DFT results

DD-r2SCANH run on monoclinic Sc₄GaAl₃N₈ (Cm) finished: calculated max. energy gap near EF = 4.303 eV, calculated occupied-unoccupied gap = 4.303 eV
HSE06 run on triclinic Hg₂Zn₄S₃Se₃ (P1), cadmium on the zinc site (site 2 of 4), 1 in 8 finished: calculated max. energy gap near EF = 1.409 eV, calculated occupied-unoccupied gap = 1.409 eV
HSE06 run on delafossite CuAlO2 (R-3m) finished: calculated max. energy gap near EF = 3.481 eV, calculated occupied-unoccupied gap = 3.481 eV
PBEsol run on ilmenite-type CaSnO₃, zirconium on the calcium site, 1 in 8 finished: calculated max. energy gap near EF = 2.008 eV, calculated occupied-unoccupied gap = 1.222 eV; vs expt.: undoped CaSnO3 (R-3): band gap 4.4 eV (powder, optical absorption)
HSE06 run on triclinic Rb₈Ag₄As₄SeS₁₅ (P1) finished: calculated max. energy gap near EF = 2.596 eV, calculated occupied-unoccupied gap = 2.596 eV
r2SCAN run on orthorhombic BaAu₂GeTe₄ (I222), tin on the germanium site, 1 in 4 finished: calculated max. energy gap near EF = 0.336 eV, calculated occupied-unoccupied gap = 0.177 eV
r2SCAN+rVV10 run on orthorhombic Ag₃PS₄ (Pmn2₁), cobalt on the silver site (site 2 of 2), 1 in 12 finished: calculated max. energy gap near EF = 1.013 eV, calculated occupied-unoccupied gap = 1.013 eV; vs expt.: undoped Ag3PS4 (Pmn21): band gap 2.43 eV (powder, diffuse reflectance)
MVS run on β-MgMoO₄, phosphorus on the magnesium site (site 2 of 2), 1 in 4 finished: calculated max. energy gap near EF = 1.924 eV, calculated occupied-unoccupied gap = 0.144 eV; vs expt.: MgMoO4 (C2/m): optical gap 4.97 eV (the energy at which the edge's Urbach tails converge, from 100 to 500 K, by optical absorption, on a single crystal)
LDA run on kesterite Cu₂ZnSnSe₄ (I-4) finished: calculated max. energy gap near EF = 0.263 eV, calculated occupied-unoccupied gap = 0.037 eV; vs expt.: band gap 0.93 eV (tetragonal (kesterite or stannite), 300 K, spectroscopic ellipsometry)
B1WC run on monoclinic ScInGaN₃ (Cm) finished: calculated max. energy gap near EF = 2.411 eV, calculated occupied-unoccupied gap = 2.411 eV
sX-LDA run on tetragonal Bi₂O₂Te (I4/mmm), silicon on the tellurium site, 1 in 5 finished: calculated max. energy gap near EF = 0.543 eV, calculated occupied-unoccupied gap = 0.543 eV
GW (G₀W₀@r2SCAN) run on tetragonal CsRb₂IrO₄ (I-4m2), nitrogen on the oxygen site, 1 in 16 finished: calculated max. energy gap near EF = 2.251 eV, calculated occupied-unoccupied gap = 2.251 eV
DD-RSH-CAM run on monoclinic YNbO₄, hydrogen on the oxygen site (4-fold site), 1 in 16 finished: calculated max. energy gap near EF = 3.223 eV, calculated occupied-unoccupied gap = 2.660 eV, total spin moment ms of the cell = 1 μ_B, maximum local spin moment = 0.724 μ_B; vs expt.: undoped YNbO4 (C2/c): band gap 4.4 eV (transmittance)
revM11 run on tetragonal Hg₂SnGeAs₄ (I-4) (remark: doubtful) finished: calculated max. energy gap near EF = 1.175 eV, calculated occupied-unoccupied gap = 1.175 eV
HSE06 run on BaH2At (Cm), Br substituting for At (22-fold site), 1 in 8 finished: calculated max. energy gap near EF = 3.754 eV, calculated occupied-unoccupied gap = 3.754 eV
optB86b-vdW run on LiNbO3-type ZnSnO₃ finished: calculated max. energy gap near EF = 1.410 eV, calculated occupied-unoccupied gap = 1.410 eV; vs expt.: band gap 3.4 eV
HSE06 run on monoclinic BaIn₂O₄ (P2₁/m), thallium on the indium site (site 1 of 2), 1 in 8 finished: calculated max. energy gap near EF = 3.250 eV, calculated occupied-unoccupied gap = 3.250 eV; vs expt.: undoped BaIn2O4 (monoclinic, P21/c): band gap 2.8 eV (powder, diffuse reflectance)
PBEsol run on LiAgAl2S4 (I-4), neutral Al vacancy (site 2 of 2), 32-atom cell finished: calculated max. energy gap near EF = 2.650 eV, calculated occupied-unoccupied gap = 0.000 eV
HSE06 run on monoclinic La₂SiO₅, calcium on the lanthanum site (8-fold site), 1 in 8 finished: calculated max. energy gap near EF = 4.309 eV, calculated occupied-unoccupied gap = 1.920 eV, total spin moment ms of the cell = 1 μ_B, maximum local spin moment = 0.830 μ_B; vs expt.: La2SiO5 (P21/c): optical gap 4.94 eV (undoped, indirect Tauc plot, diffuse reflectance)
DSH run on monoclinic C₂BiO₃ (C2/m), neutral carbon vacancy, 36-atom cell finished: calculated max. energy gap near EF = 4.079 eV, calculated occupied-unoccupied gap = 4.079 eV
TASK run on tetragonal Ga₇P₂As₅ (I-4m2), bismuth on the arsenic site (site 3 of 3), 1 in 10 finished: calculated max. energy gap near EF = 1.391 eV, calculated occupied-unoccupied gap = 1.391 eV
r2SCAN+D3(BJ)-ATM+SOC run on Ba2ScBiO6 (Fm-3m), neutral O vacancy, 30-atom cell finished: calculated max. energy gap near EF = 2.012 eV, calculated occupied-unoccupied gap = 2.012 eV
HSE06 run on triclinic TiAgF₆ (P-1) (remark: doubtful) finished: calculated max. energy gap near EF = 2.539 eV
HSE06 run on MgSiO₃ post-perovskite (Cmcm), selenium on the magnesium site, 1 in 6 finished: calculated max. energy gap near EF = 3.604 eV, calculated occupied-unoccupied gap = 3.604 eV; vs expt.: undoped MgSiO3 (enstatite, Pbca): band gap 8.8 eV (300 K, normal-incidence specular reflectance)